DFT results

Formula; Symmetry; System; Functional; Remark; Result; observed
Al5InAs6; P-31m; -3% uniaxial strain along [1-100]; BEEF-vdW; -; "density of states within about 0.4 eV of the Fermi level 0.317 states/eV per atom; energy relative to the unstrained cell 3.678 meV/atom; uniaxial stress, positive in tension -2.189 GPa"; -
LaCo4Al3; R-3m; on the lattice of LaPt4Al3; PET-OMat-S (machine-learned potential); without LO-TO splitting; highest zone-center phonon 368 cm⁻¹; -
GeSb2Se4; R-3m; -2.25% uniaxial strain along [0001], other dimensions held; LDA; without LO-TO splitting; highest zone-center phonon 212 cm⁻¹; -
monoclinic Cd2KCsSPo2; Cm, monoclinic; -; HSE06; -; "density 5.281 g/cm³; mean distance to the nearest neighbour 2.865 Å; lattice constant a 14.94 Å; lattice constant b 4.719 Å; lattice constant c 8.881 Å; β of the conventional cell 121.8 °"; -
monoclinic Au3K2RbCs3Cl3; Cm, monoclinic; -; r2SCAN; -; "mean electronic relative permittivity 3.005; long-wavelength refractive index (mean over directions) 1.733"; -
CuTaGe; I4/mmm; -; PBEsol+SOC; -; density of states within about 0.2 eV of the Fermi level 0.243 states/eV per atom; -
LaZn2Ga3; P6/mmm; -; PBEsol; without LO-TO splitting; highest zone-center phonon 228 cm⁻¹; -
cubic TaAlBa2O6; Fm-3m, cubic; -; DD-r²SCANH; -; computed smallest direct gap 6.098 eV; -
orthorhombic Al5AsSb4; Imm2, orthorhombic; -; r2SCAN; without LO-TO splitting; highest zone-center phonon 340 cm⁻¹; -
orthorhombic InZnNb4Hf4; Cmmm, orthorhombic; -; MACE-MPA-0 (machine-learned potential); -; bulk modulus 120 GPa; -
HgTe; F-43m; +1% uniaxial strain along [111]; SG4; without LO-TO splitting; highest zone-center phonon 109 cm⁻¹; HgTe (zinc blende, F-43m): highest zone-centre phonon 116 cm⁻¹ (film, 1.5 K, resonant Raman scattering)
monoclinic In4BAs2PSb2; Cm, monoclinic; -; PBEsol; without LO-TO splitting; highest zone-center phonon 573 cm⁻¹; -
orthorhombic Pb3SiO8; Cmmm, orthorhombic; -; PBEsol; -; volume 12.4 Å³ per atom; -
cubic Y3MgC; Pm-3m, cubic; +2% uniaxial strain along [110]; r2SCAN; -; lowest optical phonon at the zone centre (negative if imaginary) 99.17 cm⁻¹; -
zinc-blende SiGe; -; -0.5% uniaxial strain along [110]; MS0; -; computed smallest direct gap 2.704 eV; -
rhombohedral CoCr3Nb2; R-3m, rhombohedral; -; HSE06; -; bulk modulus 254 GPa; -
PbB2S4; I422; -; PBEsol; -; formation energy -0.50 eV per atom; -
SiC2N4; Pn-3m; at 1 GPa; r2SCAN; -; static dielectric constant 4.5; -
monoclinic Zn2CdMgTeS3; Cm, monoclinic; -; r2SCAN; -; formation energy -0.96 eV per atom; -
triclinic Ag4S3O3; P1, triclinic; at 2.5 GPa; PBEsol; doubtful: the gap is so narrow that the bands may be crossed or inverted; computed band gap 0.03 eV; -
Rb3InH6; Fm-3m; on the lattice of Rb3RhH6; PBEsol; -; static dielectric constant 12.2; -
trigonal C7Ge4Si; P3m1, trigonal; -; PET-OMat-S (machine-learned potential); doubtful: the cell is unstable against strain in DFT; "shear modulus (Hill average) 42.35 GPa; Young's modulus (Hill average) 113.6 GPa; elastic constant C11 323.0 GPa; elastic constant C12 100.6 GPa; elastic constant C13 8.80 GPa; elastic constant C33 233.3 GPa"; -
orthorhombic ZnCd3Te3S; Pmm2, orthorhombic; +2% uniaxial strain along [001], other dimensions held; r2SCAN; -; computed smallest direct gap 0.806 eV; -
rhombohedral Cr3V5; R32, rhombohedral; -; PBEsol; -; formation energy 0.05 eV per atom; -
cubic ZnPt6Sb; Fm-3m, cubic; -; SG4; -; formation energy -0.30 eV per atom; -
trigonal Cd7CaO8; P3m1, trigonal; -; vdW-DF2; doubtful: the gap is so narrow that the bands may be inverted; electron effective mass 0.07 electron masses; -
orthorhombic PdSb2; Pnnm, orthorhombic; -2.4% uniaxial strain along [010]; vdW-DF3-opt2; -; "density of states within about 0.2 eV of the Fermi level 0.383 states/eV per atom; energy relative to the unstrained cell 5.480 meV/atom; uniaxial stress, positive in tension -3.134 GPa"; -
Ta4GaC2As; P-6m2; -; r2SCAN; -; formation energy -0.63 eV per atom; -
tetragonal SnPt2TiCa; I-4m2, tetragonal; -; PBEsol; -; volume 20.3 Å³ per atom; -
triclinic Sn2PbZnP3Sb; P1, triclinic; +1% biaxial strain in the (100) plane; GAM; -; volume 29.5 Å³ per atom; -
La3AsO6; R-3; -; PBEsol; -; "mean electronic relative permittivity 5.225; long-wavelength refractive index (mean over directions) 2.286; birefringence (extraordinary less ordinary index) -0.095"; -
tetragonal PbCaSe2; P4/mmm, tetragonal; -; r2SCAN; -; formation energy -1.49 eV per atom; -